At the HSE06 level, Be2Zn2TeSe3 (Pm) shows a calculated energy gap of 2.45 eV.
In the lab, CaZnOS (P63mc) shows a band gap of 3.7 eV (experimental value quoted from Sambrook et al. 2007). At the HSE06 level, CaZnOS (P63mc) shows a calculated energy gap of 3.96 eV.
According to r2SCAN, the (100) surface of BaAuZn2Si (I4mm) (8.8 Å film) has a calculated energy gap of 0.00 eV.
At the HSE06 level, the (100) surface of BaI4 (P-1) (17.2 Å film) shows a calculated energy gap of 2.39 eV.
At the LDA level, K3Ag3Sb2 (potassium silver antimonide) (R-3m) shows a calculated energy gap of 0.90 eV.
At the r2SCAN level, RbWBr6 (R-3m) (remark: doubtful: a missing or small moment may come from starting with too little spin, or none) shows a calculated energy gap of 0.00 eV.
According to HSE06, a (001) slab of Sc-Zr-Co compound Sc3Zr2Co2 (C2/m) (slab thickness = 22.3 Å) has a calculated energy gap of 0.00 eV.
According to r2SCAN, a (110) film of Mg-Ta-Pt compound MgTaPt2 (thickness ~12 Å, Cd replacing the outermost Mg atoms) has a calculated energy gap of 0.00 eV.
According to r2SCAN, the Pd-Sn compound Pd3Sn (R-3m) has a calculated energy gap of 0.00 eV.
According to HSE12s, a (0001) film of Ti-Mo compound Ti3Mo2 (parent-cubic {111} orientation, thickness of about 9 Å, with replacement of the outermost titanium by niobium) has a calculated energy gap of 0.00 eV.
At the SG4 level, the Sc-Co-Cu compound Sc4Co2Cu (R-3m) shows a calculated energy gap of 0.00 eV.
According to HSE06, the (110) surface of Pt5Pd (P4/mmm) (5.9 Å film) has a calculated energy gap of 0.00 eV.
According to EV93, the (11-20) surface of NiCu4Al2 (R3m) (4.0 Å film) has a calculated energy gap of 0.00 eV.
At the r2SCAN level, a (100) slab of Ti-Cu-Al compound Ti2Cu3Al (Cmmm) (slab thickness = 6.2 Å) shows a calculated energy gap of 0.00 eV.
At the r²SCAN+D3(BJ) level, the (001) surface of CsTl2NbTe4 (I-42m) (13.5 Å film) shows a calculated energy gap of 1.83 eV.
According to vdW-DF, a (10-11) film of Mg2LaAs2 (magnesium lanthanum arsenide) (~10 Å thick, indexed on the ordered crystal's axes, outermost As replaced by Sb) has a calculated energy gap of 0.00 eV.
According to GW (G0W0@HSE06), Mg2ZnCd2HgTe6 (Cm) has a calculated energy gap of 2.12 eV.
In experiments on IrP2 (P21/c), the optical gap is 1.1 eV (298 K). At the evGW0@r²SCAN level, IrP2 (P21/c) shows a calculated energy gap of 1.36 eV.
According to LDA, the (110) surface of BaIr8P4 (I4/m) (22.0 Å film) has a calculated energy gap of 0.00 eV.
At the MS2 level, CsBr2 (cesium bromide) (I4/mmm) shows a calculated energy gap of 2.70 eV.
At the LDA level, a (010) slab of In2SnTeO8 (Cmmm) (slab thickness = 10.5 Å) shows a calculated energy gap of 0.98 eV.
According to PBEsol+DMFT, Nb2SiSSe (P3m1) has a calculated energy gap of 0.00 eV.
According to HSE06, a (10-10) slab of Co-Ni-Zn compound CoNi2Zn (R-3m) (slab thickness = 5.8 Å) has a calculated energy gap of 0.00 eV.
According to HSE06, a (10-10) film of Zr-Ni-Au-Al compound ZrNiAuAl (thickness ~11 Å, Zn replacing the outermost Au atoms) has a calculated energy gap of 0.00 eV.